Q: What does r²SCAN give for Zr3NiGe2Si2 (space group Pmm2) (at 10 GPa)?
A: The atomic volume is 16 Å3/atom.

Q: What does r²SCAN give for Zr6SiP2 (space group P-62m)?
A: The atomic volume is 19 Å3/atom.

Task: estimate the SevenNet-0 (machine-learned potential) result for Mn3Cu2IrSi6 (space group C2/m).
Answer: atomic volume 12 Å3/atom

Task: estimate the PET-MAD-S 1.6 (machine-learned potential) result for Zn3SnPb2As3Sb3 (space group Cm).
Answer: atomic volume 29 Å3/atom

Q: What does rev-vdW-DF2 give for carbon dioxide (CO2) (space group P4_2/mnm)?
A: The atomic volume is 14 Å3/atom.
As measured, CO2 (Pa-3) has a volume of 14.82 Å³/atom (150 K, diffraction).

Task: estimate the rigid-ion Morse (force field) result for magnesium titanate (MgTiO3) (space group Cmcm).
Answer: atomic volume 10 Å3/atom
In experiments on MgTiO3 (R-3), the volume is 10.26 Å³/atom (diffraction).

Q: What does SevenNet-l3i5 (machine-learned potential) give for ScSeS (space group P-1)?
A: The atomic volume is 22 Å3/atom.

Q: What does rev-vdW-DF2 give for calcium disulfide (CaS2) (space group Pa-3)?
A: The atomic volume is 24 Å3/atom.